Calculated properties

| Compound | Symmetry | Case | experiment | Theory | Remark | Result |
|---|---|---|---|---|---|---|
| LiHN2O6 | R32 | - | - | PBE+D3(BJ) | - | formation energy 0.89 eV per atom |
| YTaO4 | P21 | - | YTaO4 (phase not stated): density 7.5 g/cm³ (Nb-activated phosphor) | GGA-PBE | - | lattice constant a 5.199 Å; lattice constant b 5.222 Å; lattice constant c 5.427 Å; density 7.597 g/cm³; mean distance to the nearest neighbour 2.046 Å; β of the conventional cell 97.85 ° |
| Bi4PO4I | C2/m | -2% biaxial strain in the (010) plane | - | PBE+D3 | doubtful: the gap is so narrow that the bands may be crossed or inverted | computed band gap 0.07 eV |
| cubic TaK2Cl6 | Fm-3m | +1% strain applied along the [110] axis | - | r2SCAN meta-GGA | - | density of states within about 0.2 eV of the Fermi level 0.842 states/eV per atom; energy relative to the unstrained cell 0.149 meV/atom; uniaxial stress, positive in tension 0.220 GPa |
| β-quartz SiO2 | - | - | - | GGA-PBEsol | doubtful | hole mass (harmonic mean over directions) 2.766 m_e |
| trigonal TiZr3Hf2N6 | P3m1 | - | - | GGA-PBEsol | - | volume 11.3 Å³ per atom |
| orthorhombic GaB3N2Sb2 | Pmm2 | - | - | PET-OMat-S (machine-learned potential) | doubtful: it includes the strain energy of another functional's geometry | formation energy 0.58 eV per atom |
| rhombohedral InCuI4 | R-3m | biaxially strained by +3% in the (0001) plane, cell otherwise fixed | - | PBE+D3(BJ) | - | energy relative to the unstrained cell 10.94 meV/atom; mean in-plane stress, positive in tension 1.652 GPa |
| cubic CuBr | Fm-3m | - | - | GGA-PBEsol | - | shear modulus (Hill average) 15.24 GPa; Young's modulus (Hill average) 42.44 GPa; elastic constant C11 89.72 GPa; elastic constant C12 53.94 GPa; elastic constant C44 13.69 GPa; Poisson's ratio (Hill average) 0.393 |
| orthorhombic Co6Rh | Cmcm | - | - | GGA-PBEsol | - | density of states within about 0.4 eV of the Fermi level 1.205 states/eV per atom; spin polarisation near the Fermi level -52.94 %; largest spin moment on one atom 1.762 μB |
| orthorhombic NbHf2IrO8 | Cmm2 | -2.4% strain applied along the [100] axis | - | DFT-LDA | - | volume 11.4 Å³ per atom |
| rutile NiF2 | - | - | shear modulus 45.2 GPa (single crystal, Voigt-Reuss-Hill average of measured single-crystal constants), ordered moment 1.96 μB (rutile with small orthorhombic distortion below TN, single crystal, for Ni, 10 K, high-energy nonresonant magnetic x-ray diffraction), Poisson's ratio 0.331 (rutile, 300 K, Hill average from single-crystal elastic constants, ultrasonic pulse), longitudinal speed of sound 6.147 km/s (rutile, 300 K, isotropic Hill average from single-crystal elastic constants, ultrasonic pulse) | GGA-PBE | - | shear modulus (Hill average) 39.87 GPa; Young's modulus (Hill average) 106.6 GPa; largest spin moment on one atom 1.655 μB; Poisson's ratio (Hill average) 0.337; longitudinal speed of sound in a polycrystal 5.905 km/s |
| trigonal SnCdCu2O4 | P-3m1 | +1% equibiaxial strain in (10-10) | - | GGA-PBEsol | - | volume 14.6 Å³ per atom |
| h-BN | P63/mmc | -1% biaxial strain in the (0001) plane | unstrained BN (hexagonal, P63/mmc): band gap 6.4 eV (approximate) | rVV10 | - | computed band gap 3.66 eV |
| monoclinic AlGa2ScN4 | Pm | - | - | DFT-LDA | - | computed band gap 2.63 eV |
| tetragonal Ni2BaPAs | P4mm | -0.8% strain applied along the [110] axis | - | GGA-PBE | - | volume 19.4 Å³ per atom |